Calculated properties

Q: What does GFN1-xTB (tight binding) give for orthorhombic InAl3PAs3 in Pmm2 (-1.6% uniaxial strain along [001])?
A: The mean atomic volume is 22.7 Å^3/atom.

Task: estimate the HSE06 result for Nb2Mo2Cr6CoNi in P2/m.
Answer: mean atomic volume 12.8 Å^3/atom

Task: estimate the MACE-MPA-0 (machine-learned potential) result for rhombohedral GaAsO3 in R3m.
Answer: mean atomic volume 13.3 Å^3/atom

Q: What does vdW-DF2 give for monoclinic CsHSe in P21/m?
A: The mean atomic volume is 35.8 Å^3/atom.

Q: What does vdW-DF-cx give for monoclinic lead tin selenide (Pb3SnSe4) in C2/m (at 1 GPa)?
A: The mean atomic volume is 28.5 Å^3/atom.

Q: What does r2SCAN give for Zn2Hg2STe3 in R3m?
A: The mean atomic volume is 29.5 Å^3/atom.

Task: estimate the PBEsol result for orthorhombic niobium vanadium oxide (Nb3VO8) in Pmmm (-0.8% uniaxial strain along [100]) (remark: doubtful).
Answer: mean atomic volume 11.2 Å^3/atom

Q: What does PBEsol give for orthorhombic titanium chromium boride (TiCr2B4) in Immm?
A: The mean atomic volume is 8.2 Å^3/atom.

Task: estimate the PET-OMat-S (machine-learned potential) result for trigonal In3Al3P4As2 in P3m1.
Answer: mean atomic volume 24.4 Å^3/atom

Q: What does PBEsol give for LiYbSn in P-6m2?
A: The mean atomic volume is 23.3 Å^3/atom.

Q: What does r2SCAN give for rhombohedral indium gallium aluminum phosphide (InGaAl5P7) in R3m (-1% biaxial strain in the (0001) plane)?
A: The mean atomic volume is 20.9 Å^3/atom.

Task: estimate the rVV10 result for monoclinic C20H12F2N4O4 in C2/c (+0.5% biaxial strain in the (100) plane).
Answer: mean atomic volume 10.0 Å^3/atom

Task: estimate the PET-OMAD-S (machine-learned potential) result for orthorhombic Zr-In compound Zr5In3 in Cmmm.
Answer: mean atomic volume 21.4 Å^3/atom

Task: estimate the LDA result for InAlSb2 in P3m1.
Answer: mean atomic volume 31.0 Å^3/atom

Q: What does WC give for trigonal sodium chromium selenide (NaCrSe2) in P-3m1 (at 4.5 GPa)?
A: The mean atomic volume is 18.9 Å^3/atom.
In experiments on NaCrSe2 (R-3m) at ambient pressure, the volume is 20.50 Å³/atom (300 K, diffraction).

Q: What does rMS-RPBEl give for tetragonal lead ferrotantalate (Pb2FeTaO6) in P4/mmm (remark: not the ground state)?
A: The mean atomic volume is 13.1 Å^3/atom.

Task: estimate the CHGNet 0.3.0 (machine-learned potential) result for tetragonal strontium zirconium platinum antimonide (Sr2ZrPt3Sb4) in P-4m2 (-1.2% biaxial strain in the (001) plane) (remark: doubtful: it relaxed to a cell whose proportions differ from the given one's by over 8%).
Answer: mean atomic volume 24.2 Å^3/atom

Q: What does PET-OMat-S+D3(BJ) (machine-learned potential) give for monoclinic C7H3F2N in P21/m (at 3 GPa)?
A: The mean atomic volume is 10.0 Å^3/atom.
Experiment gives C7H3F2N (P21/m) at ambient pressure a volume of 11.80 Å³/atom (172 K, diffraction).

Q: What does PET-OMAD-S+D3(BJ) (machine-learned potential) give for SbSe2 in C2/m (+2% biaxial strain in the (001) plane)?
A: The mean atomic volume is 24.8 Å^3/atom.

Task: estimate the PET-OMAD-S (machine-learned potential) result for orthorhombic Ti3C2N in Immm.
Answer: mean atomic volume 9.7 Å^3/atom

Q: What does PET-OMat-S (machine-learned potential) give for monoclinic zirconium iron silicide (Zr2FeSi2) in C2/m?
A: The mean atomic volume is 16.1 Å^3/atom.

Q: What does MACE-MPA-0 (machine-learned potential) give for rhombohedral Ni-Co-Pd compound Ni2Co4Pd in R3m?
A: The mean atomic volume is 11.7 Å^3/atom.

Q: What does PBEsol give for tetragonal Nb-V compound Nb5V2 in I4/mmm?
A: The mean atomic volume is 16.2 Å^3/atom.

Task: estimate the HSE06 result for cubic Ta-Ir-Rh compound Ta6IrRh in Pm-3.
Answer: mean atomic volume 16.9 Å^3/atom